First-principles data

crystal  space group  system  functional  result  expt.
SnSi9  I-4  on the lattice of GeSi9  B1WC  calculated smallest direct gap 1.873 eV  -
ordered Sc0.25Al0.75N  Amm2  -  ωB97X  calculated smallest direct gap 9.405 eV  -
aluminium nitride (AlN)  Fm-3m  -1% biaxial strain in the (110) plane  r2SCAN+rVV10  calculated smallest direct gap 6.791 eV  AlN (F-43m): smallest direct gap 5.93 eV (film, spectroscopic ellipsometry)
Ca4BiTe2Br  I4/mmm  at 1.5 GPa  r2SCAN+D3(BJ)-ATM+SOC  calculated smallest direct gap 0.933 eV  -
K2CaZrS4  P2/m  -  r2SCAN+D3(BJ)-ATM  calculated smallest direct gap 1.462 eV  -
YGa2AlN4  I-4  -  HSE06  calculated smallest direct gap 3.741 eV; hole mass (harmonic mean over directions) 1.649 m_e  -
Ga2AlB2As5  Cm  -  B3LYP  calculated smallest direct gap 1.881 eV  -
ordered Mg0.2Hg0.4Zn0.4Se  I-4m2  -  r2SCAN  calculated smallest direct gap 0.859 eV  -
Rb4I3BrF4  Amm2  +0.5% uniaxial strain along [001]  LDA  calculated smallest direct gap 1.523 eV  -
AgBSe2  I-42d  -  HSE06  calculated smallest direct gap 2.624 eV  -
antimony(III) fluoride (SbF3)  Ama2  at 0.5 GPa  GW (G0W0@PBEsol)  calculated smallest direct gap 7.295 eV  -
Ra3CaO4  Cmmm  -  HSE06  calculated smallest direct gap 2.896 eV  -
InAlSb2  Pmm2  -  r2SCAN  calculated smallest direct gap 0.891 eV  -
CaAl2P2  R-3m  on the lattice of CaAl2As2  N12-SX  calculated smallest direct gap 1.964 eV  -
Mg3Pb4S7  R-3m  +0.75% uniaxial strain along [0001]  HSE06  calculated smallest direct gap 1.431 eV  -
Li2CaGeSe2S2  Fmm2  -  AM05  calculated smallest direct gap 1.558 eV  -
Cu2InBS4  I-4  -  LDA  calculated smallest direct gap 1.176 eV  -
wurtsalt ZnZrN2  -  -1.5% biaxial strain in the (0001) plane  PBEsol  calculated smallest direct gap 2.448 eV  -
Bi2Te2O7  C2/m  -2% uniaxial strain along [100]  LAK  calculated smallest direct gap 3.521 eV  -
IrSbTe  P213  -  HSE06  calculated smallest direct gap 1.668 eV  -
K2PbGeBr6  R3  at 3 GPa  HSE06  calculated smallest direct gap 2.471 eV  -
2H-YCuO2  -  +3.6% shear strain between [11-20] and [1-100]  DD-r2SCANH+SOC  calculated smallest direct gap 4.642 eV  -
K2Te5  C2/m  -  r2SCAN  calculated smallest direct gap 0.602 eV  -
AgTlSe  Pnma  -1.6% biaxial strain in the (010) plane  r2SCAN  calculated smallest direct gap 0.875 eV  -